First-principles data

Within r²SCAN, SrFe2S4 (I4/m) is found to have a calculated E_gap of 1.25 eV. ThOsGe3 (I4mm) was studied in r²SCAN, where its formation energy equals -0.50 eV/atom. Within r2SCAN+rVV10, luzonite Cu3AsS4 is found to have a formation energy of -0.29 eV/atom. Experimentally, Cu3AsS4 (enargite, Pmn21) has a formation enthalpy of -179 kJ/mol (298.15 K). cubic YSn3 was studied in r²SCAN, where its rigidity modulus equals 14 GPa and its Young's modulus E equals 40 GPa. Within r²SCAN, RaMn2ThO6 (Pmc21) is found to have a maximum atomic magnetic moment μ_max of 3.39 μB, a μ_0M_s of 0.74 T, a spin polarization ratio at the Fermi energy (absolute value) of 100 % and an energetic preference for ferromagnetism over the lowest-lying alternative ordering of 21 meV per magnetic atom. NaGaTi2O6 (Amm2) was studied in r²SCAN, where its calculated E_g (direct) equals 3.14 eV. Within GGA-PBE, Y4Au5Sb3 (Amm2) is found to have a magnetic moment of 0.00 μB/atom. Within r²SCAN, Li2CaGeO4 (I-42m) is found to have a calculated E_gap of 5.08 eV. Within r²SCAN, KNaMnI4 (I-4) is found to have a D_calc of 2.91 g/cm3, an energy above the convex hull of competing phases of 64 meV/atom and an energy of cohesion of 2.66 eV/atom. AlCrF5 (Immm) was studied in r2SCAN+U+rVV10, where its D_calc equals 3.48 g/cm3 and its energy above the convex hull of competing phases equals 37 meV/atom. Sr2NiTaO6 (C2/c) was studied in r2SCAN+U, where its formation energy equals -2.79 eV/atom. Within r2SCAN+rVV10, rhombohedral CsGeCl3 (R3m) is found to have a D_calc of 3.37 g/cm3, an energy above the convex hull of competing phases of -16 meV/atom and an energy of cohesion of 3.35 eV/atom. Experiment gives CsGeCl3 (hexagonal) a density of 3.15 g/cm³ (298 K). Within r²SCAN, Ni4GaSi (P21/m) is found to have a D_calc of 8.36 g/cm3, an energy above the convex hull of competing phases of -9 meV/atom, an energy of cohesion of 4.79 eV/atom and a DOS(E_F) of 0.33 per eV per atom. rhombohedral LaGaO3 was studied in an optimally tuned hybrid (PBE-based, with a spin-orbit correction), where its calculated direct–fundamental bandgap difference (optimally tuned hybrid functional) equals 0.12 eV. Within PBE0, MgB2O4 (P21/c) is found to have a magnetic moment of 0.00 μB/atom. pyrite-type PbO2 (Pa-3) was studied in r2SCAN+rVV10, where its magnetic moment equals 0.00 μB/atom. Within GGA-PBE, LiScSi (F-43m) is found to have a magnetic moment of 0.00 μB/atom. Within r2SCAN+rVV10, NaPbBiTe3 (Imm2) is found to have a formation energy of -0.57 eV/atom. RbBe2(BO3)F2 (R-3c) was studied in r²SCAN, where its cell volume per atom equals 12.5 A^3/atom. In the lab, RbBe2(BO3)F2 (C2) shows a volume of 12.54 Å³/atom (diffraction). HfPdSb (Pnma) was studied in HSE, where its calculated E_gap equals 0.00 eV. SrIrIn2 (Cmcm) was studied in r²SCAN, where its calculated E_gap equals 0.00 eV. Within r²SCAN, RbCu2F7 (P4/nbm) is found to have a formation energy of -1.98 eV/atom. Within HSE, Tl2C2O4 (P21/c) is found to have a calculated E_g (direct) of 4.00 eV. Li3CuS2 (Ibam) was studied in GGA-PBE, where its cell volume per atom equals 16.2 A^3/atom. Within r²SCAN, WNiBe (Cmcm) is found to have a rigidity modulus of 143 GPa and a Young's modulus E of 363 GPa. Within r2SCAN+U, Tl2CuNiCl6 (Cmcm) is found to have a D_calc of 5.34 g/cm3. Within r²SCAN, YRhSi (I41md) is found to have a formation energy of -1.04 eV/atom. BaRhSi (P4/nmm) was studied in GGA-PBE, where its formation energy equals -0.77 eV/atom. K3VO4 (I-43m) was studied in r²SCAN, where its cell volume per atom equals 17.5 A^3/atom. Experiment gives K3VO4 (I-42m) a volume of 17.82 Å³/atom (diffraction). Within GGA-PBE, KCrGeTe3 (P-31m) is found to have a magnetic moment of 0.50 μB/atom. LiCa2AlGe2 (Pmc21) was studied in r²SCAN, where its magnetic moment equals 0.00 μB/atom. Within r²SCAN, Li5Ga2Al3O10 (P-1) is found to have a magnetic moment of 0.00 μB/atom.